{"compound": "claudetite (As2O3)", "space_group": "P21/c", "experiment": "formation enthalpy -654.8 kJ/mol (monoclinic (claudetite), 298 K)", "method": "PET-OMATPES (a learned potential that was trained on r2SCAN), at its own relaxed structure and not DFT's", "E_f [eV/atom]": -1.2}
{"compound": "LiI", "space_group": "Fm-3m, No. 225", "experiment": "band gap 6.1 eV (NaCl structure)", "method": "vdW-DF2", "computed direct gap E_g^dir [eV]": 4.07}
{"compound": "CsCl-type RhGd", "method": "DFT-PBE", "spin magnetic moment of Gd [Bohr magnetons]": 6.97}
{"compound": "α-CsCl", "experiment": "zone-centre TO phonon 101 cm⁻¹ (CsCl type)", "method": "revPBE+D3", "ν_TO(Γ) [cm^-1]": 80.5}
{"compound": "FeBaF4", "space_group": "Cmc2_1, No. 36", "method": "PBE0", "E_f [eV/atom]": -3.3}
{"compound": "naquite (FeSi)", "method": "vdW-DF2", "spin magnetic moment of Fe [Bohr magnetons]": 0.00}
{"compound": "YbP", "space_group": "Fm-3m", "experiment": "C44 62 GPa (NaCl structure, single crystal, Brillouin scattering)", "method": "PBE+D3", "second-order elastic constant C33 [GPa]": 193, "second-order elastic constant C44 [GPa]": 25.6, "second-order elastic constant C66 [GPa]": 25.6}
{"compound": "In3Pd2", "space_group": "P-3m1, No. 164", "method": "r2SCANh", "volume [Å³/atom]": 20}
{"compound": "Pb5Ge3O11", "space_group": "P3", "experiment": "a = 10.229, c = 10.663 Å (298 K, diffraction)", "method": "PBE+D3", "unit-cell parameter a [Å]": 10.344, "c [Å]": 10.785}
{"compound": "chalcopyrite FeCuS2", "experiment": "volume 18.22 Å³/atom (diffraction)", "method": "BLYP", "volume [Å³/atom]": 19}
{"compound": "Na2SiO3", "space_group": "Cmc2_1, No. 36", "experiment": "volume 12.58 Å³/atom (diffraction)", "method": "rev-vdW-DF2", "volume [Å³/atom]": 13}
{"compound": "Al", "space_group": "Fm-3m", "experiment": "cohesive energy 3.36 eV per atom (fcc)", "method": "DFT-r2SCAN", "cohesive energy per atom [eV/atom]": 3.59}